DFT (PBEsol) predicts that Li2ScSbS4 [P2/m] has a volume of 18.6 Å³ per atom. DFT (PBEsol) gives ordered CdSe0.75Te0.25 [Cm] a volume of 29.7 Å³ per atom. SevenNet-0 (machine-learned potential) predicts that BaCa3Co2Na2N2 [Fmmm] has a volume of 21.6 Å³ per atom. SevenNet-0 (machine-learned potential) gives CaCu2Al [R3m] a volume of 19.7 Å³ per atom. DFT (PBEsol) gives Ti5AuIn4 [P4/mmm] a volume of 18.0 Å³ per atom. r2SCAN meta-GGA predicts that Ba2Au6Ge3 [P-62m] has a volume of 23.3 Å³ per atom. PET-MAD-S 1.6 (machine-learned potential) gives RbCdGeAs2 [P-1] a volume of 28.0 Å³ per atom. When it is measured, the volume is 27.30 Å³/atom (173 K, diffraction). DFT (PBEsol) predicts that Sc2ZrO [Cmmm] has a volume of 17.0 Å³ per atom. DFT (PBEsol) gives Ga4P3Bi [P-43m] a volume of 22.6 Å³ per atom. EAM (force field) gives CoPt4Pd [P4/mmm] a volume of 14.2 Å³ per atom. r2SCAN meta-GGA predicts that RbLiCdTe2 [I-4m2] has a volume of 32.7 Å³ per atom. SOGGA11 gives Be2Mg5ZnS8 [C2] a volume of 20.3 Å³ per atom. r2SCAN meta-GGA gives Nb4N3 [Fmmm] a volume of 11.9 Å³ per atom. r2SCAN meta-GGA gives Ca2Pd2Cu [Immm] a volume of 20.5 Å³ per atom. r2SCAN meta-GGA gives UMoN4 [P4/mmm] a volume of 10.9 Å³ per atom. r2SCAN meta-GGA gives AuCu2Zn [I4/mmm] a volume of 13.6 Å³ per atom. DFT (PBEsol) gives NaCl-type GaTe a volume of 24.4 Å³ per atom. Measurements on GaTe (C2/m) find a volume of 29.94 Å³/atom (diffraction). r2SCAN meta-GGA predicts that WRu3 [I4/mmm] has a volume of 14.1 Å³ per atom. r2SCAN meta-GGA predicts that Ru2B3C [Fmm2] has a volume of 8.8 Å³ per atom. r2SCAN meta-GGA gives WCrFeAl [F-43m] a volume of 12.8 Å³ per atom. r2SCAN meta-GGA predicts that Cs2K2Na4TeSe3 [Pm] has a volume of 33.2 Å³ per atom. MACE-MPA-0 (machine-learned potential) gives RbKLiAs [P21/m] a volume of 32.7 Å³ per atom. GAM gives NaLiB2C2 [Pmm2] a volume of 8.8 Å³ per atom. SevenNet-l3i5 (machine-learned potential) gives LaYO2Te [I4mm] a volume of 21.1 Å³ per atom.